Calculated properties

Calculations on GaRuHf (space group P-62m, No. 189) with r²SCAN yield a formation energy per atom of -0.64 eV atom⁻¹. With r²SCAN, we obtain for RbVO8P2 (space group P21/c, No. 14) an average volume per atom of 14.8 Å³/atom. Measurements on RbVO8P2 (P21/c) find a volume of 14.31 Å³/atom (diffraction). With r²SCAN, we obtain for IrFe4Ta (space group F-43m, No. 216) a saturation magnetisation μ_0M_s of 1.49 T and a spin polarization at E_F of -53 %. Calculations on NiFeSrAs2 (space group I-4m2, No. 119) with r²SCAN yield a maximum local spin magnetic moment μ_spin within a sphere of 2.67 μ_B.